How well do first-principles methods describe NiI2 (C2/m)?

Band gap: calculated: rVV10 0.15 eV; r2SCAN 0.98 eV | measured: 1.6 eV (single crystal, 2 K, optical absorption edge); 1.58 eV (7 K, photocurrent spectroscopy)